Simulation summary

Y3ScC2Se2 [P3m1] by GGA-PBEsol => lowest zone-center optical phonon frequency (negative if imaginary) 75.00 cm^-1
ZnAgSrSi2 (100) surface [I-4m2, no. 119], 6.4 Å slab by r²SCAN+D3(BJ) => N(E) within ~0.2 eV of E_F 0.424 states/eV per atom
RhKF6 [R-3, no. 148] by HSE06 hybrid DFT => formation energy per atom -1.92 eV/atom
Hf12TiAl3 [P4/mmm], neutral Ar interstitial, 32-atom cell, from the pure elements by PET-MAD-S 1.6 (machine-learned potential) => defect formation energy 6.44 eV
SnPdSe3 [P21/m, no. 11], 2D sheet, 1-layer-thick film by v2-sregTM => E_vac − E_F 5.18 eV
TiPdZnAl [F-43m], (110) surface, 10.9 Å film by r²SCAN+SOC => N(E) within ~0.2 eV of E_F 0.356 states/eV per atom
RhRuCaC2 [I-4m2, no. 119] by GGA-PBEsol => N(E) within ~0.4 eV of E_F 0.347 states/eV per atom
TaMg2N3 (100) surface [Cmc21, no. 36], 10.1 Å slab by HSE06 hybrid DFT => ⟨d_NN⟩ 1.952 Å, extent of the slab's atomic coordinates along the surface normal 8.165 Å, minimum atomic pair distance r_min 1.878 Å
VB3 [R-3m], (11-20) surface, 5.8 Å film by r²SCAN+D3(BJ) => N(E) within ~0.2 eV of E_F 0.303 states/eV per atom
Sn2CoY6 [P31m, no. 157], Al-for-Sn substitution, 1 in every 6 substituted by r2SCAN meta-GGA => substitutional energy 1.21 eV
In2RaP2 [P63/mmc, no. 194], neutral Ra vacancy defect, periodic cell with 30 atoms by HSEsol (remark: doubtful: the moment doesn't fit the electron count, so bands are partly filled on this k-mesh) => calculated energy of the lowest unoccupied state relative to the highest occupied state 0.000 eV, total magnetic moment per cell 1.5 μB, largest on-site spin moment 0.047 μB
Na2Cu2CrTe4 [C2/m] by DFT-LDA => magnetic moment 0.31 μB per atom
IrBaO3 [C2/c, no. 15], La-for-Ba substitution (10-fold site), 1 in every 6 substituted by SOGGA => N(E) within ~0.4 eV of E_F 0.575 states/eV per atom
CuAgSrGe2 [F222, no. 22] by MACE-MPA-0 (machine-learned potential) => Voigt–Reuss–Hill shear modulus 26.32 GPa, E_VRH 69.09 GPa, ν_H 0.313, v_L (polycrystal) 3.865 km/s, isotropic aggregate V_S 2.018 km/s, θ_D from elastic constants 244.5 K
Sn2Ge3Si7 [Pm], neutral Si vacancy (site 1 of 7), 24-atom cell by HSE06 hybrid DFT => calculated energy of the lowest unoccupied state relative to the highest occupied state 0.000 eV
Hf3Ta2Ge3 [P63/mcm], As substituting for Ge, 1 in 12 by PET-MAD-S 1.6 (machine-learned potential) => substitutional energy -0.30 eV
RuLaBa2O6 [P-1, no. 2] by HSE06 hybrid DFT (remark: not the ground state) => calculated width of the largest electronic gap close to E_F 2.229 eV, calculated energy of the lowest unoccupied state relative to the highest occupied state 2.229 eV, largest on-site spin moment 1.903 μB [observed: ordered moment 1.96 μB (powder, for Ru, neutron diffraction)]
Nd2O2S (11-20) surface [P-3m1, no. 164], 3.9 Å slab by GGA-PBEsol => ionization potential (IP) 3.33 eV
WB [C2/c, no. 15], Cl-for-B substitution, 1 in every 14 substituted by HSEsol => N(E) within ~0.4 eV of E_F 0.278 states/eV per atom
BaAgSi [Immm], (100) surface, 6.7 Å film by r2SCAN meta-GGA => E_surf 0.75 J m⁻²
SnZrS2Se2 [C2/m, no. 12], In-for-Sn substitution, 1 in every 6 substituted by rVV10 => N(E) within ~0.4 eV of E_F 0.365 states/eV per atom
Hf3NbC2Si2 [P3m1], (11-20) surface, 4.8 Å film by HSE06 hybrid DFT => N(E) within ~0.2 eV of E_F 0.411 states/eV per atom
Pd8Si2S [P-1, no. 2], neutral Pd vacancy defect (13-fold site), 33-atom cell, chemical potentials of the pure elements by BLYP (remark: doubtful: it includes the strain energy of another functional's geometry) => defect formation energy -0.07 eV
CaRhAl5 [P4/mmm], Cd substituting for Al (12-fold site), 1 in 20 by HSEsol => N(E) within ~0.4 eV of E_F 0.308 states/eV per atom